| Crystal | Space group | System | experiment | Theory | Remark | Result |
|---|---|---|---|---|---|---|
| MgNiGe2O6 | C2/c | - | - | r2SCAN+U, with faces that a learned potential relaxed and DFT didn't | - | formation energy of a 5 nm nanoparticle from MLIP-relaxed slabs (no DFT relaxation) -1.940 eV per atom |
| LiMn3O6 | I41/amd | neutral O vacancy | - | r2SCAN | - | change in total cell magnetization due to one vacancy 0.00 μB |
| NiCdIn4 | I4/mcm | (110) surface, no spin | - | r2SCAN | - | surface energy σ 0.58 J/m² |
| La2MgNi2 | P4/mbm | - | - | r2SCAN | - | mass per unit volume 6.15 g/cm3; energy relative to competing phases -6 meV/atom; cohesive energy of the solid 4.02 eV per atom; DOS at the Fermi level 0.71 per eV per atom |
| CaLa8Ir4 | C2/m | - | - | r2SCAN | - | net spin moment 0.00 μB/atom |
| Mg11Zn24GeO36 | Fmm2 | - | - | r2SCANh | - | cell volume per atom 11.8 A^3/atom |
| Ga2SiSe | I-42d | - | - | QSGW | - | lowest direct quasiparticle bandgap at the QSGW level 2.17 eV |
| InSn2Ge4Te8 | P-1 | - | - | r2SCAN+rVV10 | - | cell volume per atom 31.5 A^3/atom |
| K2Ir3O8 | C2/m | - | - | r2SCAN | - | net spin moment 0.00 μB/atom |
| TeO3 | R-3c | - | - | the study of doping limits (r2SCAN+rVV10, against HSE06's band edges) | - | n-type doping limit below the conduction band minimum -2.08 eV; p-type doping limit above the VBM 1.14 eV |
| CdZnTe2 | I-42d | - | - | DD-r2SCANH with spin-orbit coupling | - | computed band gap 1.84 eV |
| V3Ru4Si | R-3m | - | - | r2SCAN | - | enthalpy of formation -0.49 eV per atom |
| YSb3Te6 | P21/m | - | - | r2SCAN+rVV10 | - | B_0 29 GPa |
| Y2RhSi2 (010) | C2/m | - | - | r2SCAN+rVV10 | - | surface energy σ 1.97 J/m² |
| rhombohedral LaFeO3 | R-3c | (10-14) surface | - | the study of adsorption in HSE06+D4 (starting from r2SCAN's structures) | - | adsorption energy E_ads of OH calculated using HSE06 with the D4 dispersion correction 0.62 eV |
| Sc2Fe3Ru (10-12) | P63/mmc | - | - | r2SCAN+rVV10 | - | surface energy σ 2.33 J/m² |
| CsBiSiS4 | P21/c | neutral V_{Si} defect, Si-rich chemical potentials | - | r2SCAN | - | ΔE_f 3.72 eV |
| ZnBeTe2 | P-4m2 | - | - | r2SCAN | - | electronic contribution to the dielectric constant from r2SCAN 7.36 |
| CuGa5O8 | F-43m | interstitial Cl | - | r2SCAN | with one O atom pushed out of its site, with the framework broken | interstitial chlorine binding energy -3.23 eV |
| fcc Ir | Fm-3m | - | volume = 14.15 Å³/atom (diffraction) | r2SCAN | - | cell volume per atom 14.2 A^3/atom |
| SbS2 | C2/m | - | - | optB86b-vdW | - | cell volume per atom 23.5 A^3/atom |
| Nb7Rh6 | R-3m | (20-25) surface | - | r2SCAN | - | work function Φ 4.42 eV |
| Sc2Ir5SiB2 | P4/mbm | (311) surface | - | r2SCAN | - | work function Φ 4.51 eV |
| CaPtGa4 | Cmcm | - | - | r2SCAN+rVV10 | - | B_0 85 GPa |